Simulation summary

| Formula | Symmetry | Case | experimental value | Functional | Remark | Result |
|---|---|---|---|---|---|---|
| Zr2O | P312 | - | - | RPBE | −0.84 eV on another face | H adsorption energy (RPBE) -1.10 eV |
| Bi10Mo3O24 | C2 | - | - | HSE06 with spin-orbit coupling | - | ΔE_g (smallest vertical gap minus band gap, HSE06 with SOC) 0.04 eV; E_g(HSE06) − E_g(HSE06+SOC) 0.20 eV |
| Zr3N4 | Pnma | - | Zr3N4 (I-43d): volume 10.94 Å³/atom (diffraction) | r2SCAN+rVV10 | - | mean atomic volume 12.3 Å³/atom |
| Fe3Ni12Ge | P4/mmm | (001) surface | - | r2SCAN | on the Ni side of (001), with the saddle 0.03 eV below the gas | energy barrier for dissociating gaseous H2O on the surface (r²SCAN) 0.00 eV |
| TiCu6Zn | Pmm2 | - | - | r2SCAN+rVV10 | - | B_0 157 GPa |
| BaY2PdO5 | P4/mbm | - | - | HSE06 | - | theoretical smallest direct band-gap energy E_g,dir 4.06 eV |
| BiSb3Te6 | R3m | - | BiSb3Te6 (alloy, R-3m): band gap 0.17 eV (FTIR absorption edge) | HSE06+D3 | - | theoretical electronic band gap 0.27 eV |
| Rh5Pt2 | I4/mmm | (001) face | - | r2SCAN | - | hydrogen adsorption energy calculated with the r²SCAN functional -0.554 eV; ΔE_ads(CO) at the r²SCAN level -1.87 eV; E_ads(H) − E_ads(CO) (r²SCAN) 1.32 eV |
| HfTa2Si6 | C222 | (021) face | - | r2SCAN | - | workfunction 4.65 eV |
| SrPtSn | Pnma | (101) face | - | r2SCAN | - | workfunction 2.49 eV |
| CaSi2B2O8 | Pnma | - | - | r2SCAN | - | theoretical electronic band gap 6.48 eV |
| CuCdGaS3 | P-4 | - | - | r2SCAN+rVV10 | - | shear modulus 27 GPa; Young's modulus 73 GPa |
| Y5W2O12 | C2/m | - | - | r2SCAN+U | - | shear modulus 79 GPa; Young's modulus 206 GPa |
| Th2CN | R-3m | (10-14) face | - | r2SCAN+rVV10 | - | surface energy γ 1.21 J m-2 |
| Ba3ZnTiWO9 | P63mc | - | - | HSE06 | - | static dielectric constant ε_0 27.3 |
| PdGa2 | Fm-3m | - | - | r2SCAN | - | shear modulus 18 GPa; Young's modulus 52 GPa |